DFT results

ordered Na$_{0.5}$Li$_{0.5}$AgIn$_{2}$S$_{4}$ (C2) | PET-MAD-S 1.6+D3(BJ) (machine-learned potential) | mean atomic volume 24.2 Å³ per atom
BiSbSeTe2 (R3m) | PET-OMat-S+D3(BJ) (machine-learned potential) | mean atomic volume 30.6 Å³ per atom
HfTaNbTiO8 (Cmm2) | SevenNet-l3i5 (machine-learned potential) | mean atomic volume 12.1 Å³ per atom
ordered Ga$_{0.75}$Al$_{0.25}$P$_{0.75}$As$_{0.25}$ (Cm) | DFT (PBE) | mean atomic volume 21.5 Å³ per atom
ordered In$_{0.5}$Ga$_{0.5}$S$_{0.5}$Se$_{0.5}$ (Cm) | r2SCAN+D3(BJ) | mean atomic volume 25.5 Å³ per atom
PdNi$_{2}$Co$_{3}$Fe$_{3}$ (P31m) | EAM (force field) | mean atomic volume 11.7 Å³ per atom
ordered Sc$_{0.25}$Al$_{0.5}$In$_{0.25}$N (R$\bar{3}$m) | MACE-MPA-0 (machine-learned potential) | mean atomic volume 10.4 Å³ per atom
MnP-type PdGe (Pnma) | DFT (PBEsol) | mean atomic volume 15.8 Å³ per atom; vs lab value: volume = 15.75 Å³/atom (diffraction)
Al2SiO5 (Cmcm) | DFT (r2SCAN) | mean atomic volume 9.2 Å³ per atom; vs lab value: Al2SiO5 (P-1): volume = 9.19 Å³/atom (diffraction)
CdHgS2 (P3m1) | DFT (PBE) | mean atomic volume 26.9 Å³ per atom
Y2ScAlN4 (Cm) | MACE-MPA-0 (machine-learned potential) | mean atomic volume 12.4 Å³ per atom
Li$_{4}$H$_{3}$O$_{3}$Br (P2$_{1}$/m) | DFT (PBE) | mean atomic volume 12.4 Å³ per atom; vs lab value: volume = 12.19 Å³/atom (diffraction)
AuCoSi$_{2}$ (Pmn2$_{1}$) | DFT (PBE) | mean atomic volume 14.3 Å³ per atom
GeSiO4 (I41md) | SevenNet-l3i5 (machine-learned potential) | mean atomic volume 8.8 Å³ per atom
CoNi2Si6 (P-3m1) | SevenNet-l3i5 (machine-learned potential) | mean atomic volume 13.1 Å³ per atom
rock-salt scandium monocarbide | r2SCAN+D3(BJ) | mean atomic volume 12.6 Å³ per atom
CsCl-type RuTi | MACE-MPA-0 (machine-learned potential) | mean atomic volume 14.6 Å³ per atom; vs lab value: volume = 14.42 Å³/atom (diffraction)
Ni3Sn4 (C2/m) | SevenNet-0 (machine-learned potential) | mean atomic volume 18.3 Å³ per atom; vs lab value: volume = 17.86 Å³/atom (diffraction)
Sn$_{2}$RbKO$_{3}$ (R$\bar{3}$m) | DFT (PBEsol) | mean atomic volume 22.3 Å³ per atom
ordered CuIn$_{0.5}$Ga$_{0.5}$O$_{2}$ (P$\bar{3}$m1) | DFT (PBE) | mean atomic volume 12.9 Å³ per atom
Cu$_{2}$CeSiGe (I4mm) | CHGNet 0.3.0 (machine-learned potential) | mean atomic volume 17.0 Å³ per atom
palladinite (palladium monoxide) | MACE-MPA-0 (machine-learned potential) | mean atomic volume 13.0 Å³ per atom; vs lab value: volume = 12.23 Å³/atom (diffraction)
B2 ZnY | revPBE | mean atomic volume 23.4 Å³ per atom; vs lab value: volume = 22.56 Å³/atom (diffraction)
NaBiS$_{2}$ (sodium bismuth sulfide) (R$\bar{3}$m) | PET-OMat-S (machine-learned potential) | mean atomic volume 24.4 Å³ per atom